DFT results

We ran rMGGAC on CdZnSe2 (P-4m2) (-2% biaxial strain in the (001) plane) (remark: doubtful: the pseudopotential, basis or grid may have caused an error) and found that its calculated minimum vertical band gap is 2.117 eV. As measured, unstrained CdZnSe2 (alloy, F-43m) has a band gap of 2.1 eV (experimental value quoted from Adachi's 2009 compilation).

We ran LAK on the Ti-Nb compound Ti2Nb (I4/mmm) and found that its mean atomic volume is 18.4 Å3/atom.

When Ga5AlP3N3 (P3m1) is calculated with HSE06, the calculated electronic band gap is 0.00 eV.

When ScZr2N3 (scandium zirconium nitride) (P-3m1) is calculated with PET-MAD-S 1.6 (machine-learned potential), the lowest zone-center optical phonon frequency (negative if imaginary) is 148.8 1/cm.